Within r²SCAN, rhombohedral Sc$_4$PdNi$_2$Cu intermetallic [R$\bar{3}$m] is found to have a formation energy of -0.54 eV/atom.
trigonal lead silver sulfide (PbAg$_2$S$_2$) [P$\bar{3}$m1] was studied in DFT-LDA (remark: doubtful: it includes the strain energy of another functional's geometry), where its formation energy equals -0.26 eV/atom.
Within DFT-LDA, HgGeS [P3m1] (-1.2% biaxial strain in the (0001) plane) (remark: doubtful: it relaxed to a cell whose proportions differ from the given one's by over 8%) is found to have a density of states within about 0.2 eV of the Fermi level of 0.127 states/eV per atom, an energy relative to the unstrained cell of 1.086 meV/atom and a mean in-plane stress, positive in tension of -0.609 GPa.
tetragonal TiNbRu$_2$ intermetallic [P4/mmm] (strained +2.4% in shear between [100] and [001]) was studied in r²SCAN, where its density of states within about 0.2 eV of the Fermi level equals 0.949 states/eV per atom, its mean Fermi velocity equals 3.338 10⁵ m/s, its energy relative to the unstrained cell equals 2.407 meV/atom and its shear stress equals 2.083 GPa.
rhombohedral Zn$_3$Cd$_2$SSe$_4$ [R3m] ((11$\bar{2}$0) plane strained biaxially by -4.5%, remaining dimensions unchanged) was studied in Stillinger-Weber (force field), where its energy relative to the unstrained cell equals 50.35 meV/atom and its mean in-plane stress, positive in tension equals -8.294 GPa.
Within WC, monoclinic Mg$_2$Sr$_4$SbAs$_3$ [Cm] is found to have a formation energy of -1.14 eV/atom.
Within GGA-PBEsol, monoclinic AuGeTe$_4$ [C2/m] ((010) plane strained biaxially by +2.4%, remaining dimensions unchanged) (remark: without LO-TO splitting) is found to have a highest zone-center phonon of 150 cm-1.
orthorhombic platinum cobalt nickel germanide (Pt$_2$Co$_5$NiGe$_4$) [Fmm2] was studied in GGA-PBEsol (remark: without LO-TO splitting), where its highest zone-center phonon equals 344 cm-1.
Within HSE, tetragonal MnFe$_2$Ni$_3$ intermetallic [P4/mmm] (remark: doubtful: the result may have an error that comes from the set-up or the analysis) is found to have a lowest optical phonon at the zone centre (negative if imaginary) of -312.1 cm⁻¹.
Within HSE, tetragonal magnesium scandium hafnium nitride (MgScHf$_2$N) [P4/mmm] is found to have a volume of 17.8 Å³/atom.
hexagonal tantalum rhodium phosphide (TaRhP) [P$\bar{6}$2m] was studied in revTPSS, where its volume equals 14.0 Å³/atom.
Within HSE, tetragonal Ti$_2$VNi intermetallic [P4/mmm] is found to have an elastic constant C44 of 56.45 GPa.
Within GGA-PBEsol, La2Cu [I4/mcm] is found to have a density of states within about 0.2 eV of the Fermi level of 1.226 states/eV per atom, a shear modulus (Hill average) of 5.18 GPa, a Young's modulus (Hill average) of 14.89 GPa, an elastic constant C11 of 59.79 GPa, an elastic constant C12 of 55.25 GPa and an elastic constant C13 of 33.37 GPa.
Within PET-MAD-S 1.6 (machine-learned potential), hexagonal SnCdSSe [P$\bar{6}$m2] is found to have a shear modulus (Hill average) of 17.83 GPa, a Young's modulus (Hill average) of 48.62 GPa, an elastic constant C11 of 81.90 GPa, an elastic constant C12 of 43.25 GPa, an elastic constant C13 of 42.78 GPa and an elastic constant C33 of 119.9 GPa.
tetragonal AuCu$_4$ intermetallic [I4/m] was studied in EAM (force field), where its lowest optical phonon at the zone centre (negative if imaginary) equals 113.1 cm⁻¹.
Within SevenNet-0 (machine-learned potential), monoclinic Sc$_2$Cu$_2$SO$_3$ [Cm] is found to have a shear modulus (Hill average) of 26.31 GPa, a Young's modulus (Hill average) of 71.18 GPa, a Poisson's ratio (Hill average) of 0.353, a longitudinal speed of sound in a polycrystal of 5.099 km/s, a transverse speed of sound in a polycrystal of 2.433 km/s and an elastic Debye temperature of 339.1 K.
tetragonal sodium indium gallium sulfide (Na$_2$InGaS$_4$) [I$\bar{4}$2m] was studied in DFT-LDA, where its computed smallest direct gap equals 1.610 eV.
tetragonal In$_2$STe$_2$ [I4$_1$md] was studied in MACE-MPA-0+D3(BJ) (machine-learned potential), where its volume equals 39.1 Å³/atom.
Within PET-OMat-S (machine-learned potential), orthorhombic titanium vanadium carbide (Ti$_2$VC$_3$) [Immm] is found to have a formation energy of -0.75 eV/atom.
tetragonal zirconium niobium tungsten germanide (ZrNbW$_2$Ge$_2$) [P4mm] was studied in HSEsol (remark: without LO-TO splitting), where its highest zone-center phonon equals 272 cm-1.
rhombohedral GaTlSSe [R3m] was studied in rVV10, where its volume equals 26.8 Å³/atom.
rhombohedral cadmium zinc sulfide (CdZn$_4$S$_5$) [R3m] (strained +1.8% in shear between [0001] and [11$\bar{2}$0]) was studied in RS-DDH, where its computed band gap equals 2.93 eV. Experiment gives CdZn4S5 (alloy, F-43m) a band gap of 3.25 eV (film, 190 nm, optical absorption).
Within GGA-PBEsol, tetragonal MgIrZn$_2$ intermetallic [P4/mmm] is found to have a volume of 14.3 Å³/atom.
Within GGA-PBEsol, tetragonal Mo$_2$RuNi intermetallic [I4/mmm] is found to have a lowest optical phonon at the zone centre (negative if imaginary) of 170.1 cm⁻¹, a resistivity from phonons at 300 K (in the basal plane) of 8.691 μΩ cm, a resistivity from phonons at 300 K (along c) of 11.22 μΩ cm, an electron-phonon coupling constant λ of 0.419 and an electrons' mean free path at 300 K of 9.361 nm.
Within r²SCAN, LaGeAl [P-6m2] is found to have a formation energy of -0.79 eV/atom.
Within BEEF-vdW, orthorhombic Hg$_2$AgBS$_4$ [Pmn2$_1$] is found to have a formation energy of -0.18 eV/atom.
Mg3Zr2 [R-3m] (+3% biaxial strain in the (0001) plane) was studied in r²SCAN, where its volume equals 24.5 Å³/atom.
orthorhombic BaScZn$_4$ intermetallic [Pmmm] was studied in GGA-PBEsol, where its density of states within about 0.2 eV of the Fermi level equals 0.710 states/eV per atom, its shear modulus (Hill average) equals 25.91 GPa, its Young's modulus (Hill average) equals 65.74 GPa, its Poisson's ratio (Hill average) equals 0.269, its longitudinal speed of sound in a polycrystal equals 3.709 km/s and its transverse speed of sound in a polycrystal equals 2.087 km/s.
kesterite ZnCu$_2$GeS$_4$ [I$\bar{4}$] (biaxially strained by -1.5% in the (110) plane) was studied in PBE0-1/3, where its computed smallest direct gap equals 3.442 eV. Experiment gives unstrained ZnCu2GeS4 (I-4) a band gap of 2.25 eV (single crystal, spectroscopic ellipsometry at room temperature).
orthorhombic scandium lutetium telluride (ScLuTe$_3$) [Cmc2$_1$] was studied in r2SCAN+D3(BJ), where its formation energy equals -1.45 eV/atom.
Within PET-OMat-S (machine-learned potential), monoclinic rubidium sodium indium chloride (Rb$_2$NaInCl$_4$) [P2/m] is found to have a volume of 33.0 Å³/atom.
hexagonal ScPd$_2$Zn$_3$ intermetallic [P6/mmm] was studied in PET-MAD-S 1.6 (machine-learned potential) (remark: without LO-TO splitting), where its highest zone-center phonon equals 287 cm-1.